## HfSiC2 [P3m1, No. 156]
PET-OMAD-S (machine-learned potential) results
atomic volume: 13 A^3/atom

## Si3Ge5 [P-43m, No. 215]
r2SCAN results
atomic volume: 22 A^3/atom

## Ni2MnIn [Fm-3m]
PBE results
atomic volume: 14 A^3/atom
lab value: volume = 14.01 Å³/atom (diffraction)

## LaAgAl3 [I4mm]
PBE results
atomic volume: 21 A^3/atom

## LiF (lithium fluoride) [F-43m, No. 216], under 6 GPa pressure
SevenNet-l3i5 (machine-learned potential) results
atomic volume: 10 A^3/atom
lab value: LiF (Fm-3m) at ambient pressure: volume = 8.17 Å³/atom (diffraction)

## Nb6AlSb [Pm-3, No. 200]
PBE results
atomic volume: 18 A^3/atom

## MgLa6Al [P4/mmm, No. 123], uniaxial strain ε = +3% along [001]
PET-OMAD-S (machine-learned potential) results
atomic volume: 31 A^3/atom

## rock-salt GaP [Fm-3m], at 1.5 GPa
rev-vdW-DF2 results
atomic volume: 17 A^3/atom
lab value: GaP (F-43m) at ambient pressure: volume = 20.24 Å³/atom (diffraction)

## AlB3N4 [P-4m2, No. 115]
GFN1-xTB (tight binding) results
atomic volume: 7 A^3/atom

## TaNbN2 [C2, No. 5], uniaxial strain ε = -1.2% along [100]
revTPSS results
atomic volume: 11 A^3/atom

## Ge5Si11 [Pm, No. 6], (001) biaxial strain, ε = -1%
MACE-MPA-0 (machine-learned potential) results
atomic volume: 21 A^3/atom

## β-brass (CuZn)
PET-MAD-S 1.6 (machine-learned potential) results
atomic volume: 12 A^3/atom
lab value: volume = 12.77 Å³/atom (diffraction)

## CdZn3SSe3 [R3m, No. 160]
PET-OMAD-S (machine-learned potential) results
atomic volume: 23 A^3/atom

## GeIn2S2Te2 [I-4m2, No. 119]
PBEsol results
atomic volume: 25 A^3/atom

## MnVNP [Cc, No. 9], (001) biaxial strain, ε = +0.8%
MACE-MPA-0 (machine-learned potential) results
atomic volume: 11 A^3/atom

## 2H-tungsten disulfide
rev-vdW-DF2 results
atomic volume: 18 A^3/atom
lab value: volume = 17.68 Å³/atom (diffraction)